- CoPt in #187, lattice parameters set to CoCu values: revTPSS density of states within about 0.2 eV of the Fermi level 0.784 states/eV per atom, mean Fermi velocity 4.779 10⁵ m/s, spin polarisation near the Fermi level -62.01 %, largest spin moment on one atom 1.741 μB; vs measured: unstrained CoPt (CuAuI type, P4/mmm): ordered moment = 1.6 μB (for Co, atomically ordered)
- Zn3InAlO6 in #160: DFT (PBE) hole mass (harmonic mean over directions) 1.055 m_e
- Mo2RhNiAl4 in R-3m: MACE-MPA-0 (machine-learned potential) bulk modulus 176 GPa
- BaSr2Cl6 in #174, -1.5% isotropic strain within the (0001) plane: HSE06@PBE computed smallest direct gap 6.034 eV
- ordered Cd0.5Hg0.5Cl2, sheet: DFT-LDA ionization energy 7.72 eV
- AgCu2In in #216, pressurized to 6 GPa: r2SCAN meta-GGA volume 14.7 Å³/atom
- ZnAl2ZrN4 in #6: MACE-MPA-0 (machine-learned potential) volume 12.3 Å³/atom
- Rb3TaO8 in #121, uniaxial [100] strain of +2.4%: DFT-LDA volume 15.4 Å³/atom; vs measured: unstrained Rb3TaO8 (I-42m): volume = 16.76 Å³/atom (diffraction)
- hcp Y in P63/mmc: r2SCAN meta-GGA (remark: without LO-TO splitting) top optical phonon 159 cm-1
- CoB in Pnma, -2.25% biaxial strain in the (001) plane: DFT (PBEsol) volume 7.3 Å³/atom; vs measured: unstrained CoB (Pnma): volume = 7.86 Å³/atom (diffraction)
- ordered Sn0.5Ge0.5S in #123: r2SCAN meta-GGA energy of formation -0.23 eV/atom
- MoSO6 in #31: rev-vdW-DF2 energy of formation -1.37 eV/atom
- MnZnSe2 in #156: AM05 volume 24.3 Å³/atom
- Zr5TiN6 in #47, -3% biaxial strain parallel to (001), zero out-of-plane strain: AM05 computed band gap 0.00 eV
- SbGaP2 in #156: DFT (PBEsol) volume 25.0 Å³/atom
- LaNi6Sn6 in #191: DFT (PBE) net moment 0.00 μB/atom
- SnGeO4 in Cmmm, +1% biaxial strain in the (001) plane: CHGNet 0.3.0 (machine-learned potential) (remark: without LO-TO splitting) top optical phonon 703 cm-1
- CdAuP3 in #12, -3% isotropic strain within the (010) plane: PBE+D3(BJ) (remark: doubtful: it includes the strain energy of another functional's geometry) energy relative to the unstrained cell 15.52 meV/atom
- MoReSe4 in #187, pressurized to 3 GPa: PBE+D3(BJ) change in volume -4.754 %
- MoSe2, sheet, uniaxial ΔL/L_0 = +0.5% along the in-plane direction orthogonal to a shortest lattice vector: PET-OMAD-S (machine-learned potential) (remark: without LO-TO splitting) top optical phonon 356 cm-1
- Heusler TiRu2Al in Fm-3m: DFT (PBE) energy of formation -0.74 eV/atom
- Eu2MgMoO6 in #225: PBE+U net moment 1.40 μB/atom
- ordered ZrSe0.5S0.5 in #44: LAK density of states within about 0.2 eV of the Fermi level 0.072 states/eV per atom
- HfTaGeO6 in Imm2: r2SCAN meta-GGA density 9.529 g/cm³, mean distance to the nearest neighbour 2.097 Å, lattice constant a 3.518 Å, lattice constant b 4.988 Å, lattice constant c 10.49 Å, mean distance from the Ge site to its 8 nearest neighbours 2.167 Å
- Sr2PbSnO6 in #12: MACE-MPA-0 (machine-learned potential) lowest optical phonon at the zone centre (negative if imaginary) 66.80 cm⁻¹
- Mn3Co6Ga2Sn in #164, lattice parameters set to Mn3Co6Ga2Ge values: DFT-LDA computed band gap 0.00 eV
- B1 PbS, ε = +2.4% along [001], all other strain components zero: GW (G₀W₀@PBE) computed smallest direct gap 0.694 eV; vs measured: unstrained PbS (rocksalt, Fm-3m): smallest direct gap = 0.41 eV (300 K, direct)
- W2TeO9 in #65: PET-OMat-S (machine-learned potential) (remark: without LO-TO splitting) top optical phonon 985 cm-1
- ordered GaSe0.5S0.5, sheet: DFT-LDA lowest optical phonon at the zone centre (negative if imaginary) 60.39 cm⁻¹
- In2AlAsSb2 in #44: DFT (PBE) volume 31.7 Å³/atom
- ZrHfCN in #160: DFT (PBEsol) density of states within about 0.2 eV of the Fermi level 0.238 states/eV per atom, mean Fermi velocity 8.528 10⁵ m/s
- BiSbTe3 in R3m, at 4 GPa: DFT (PBEsol) computed band gap 0.00 eV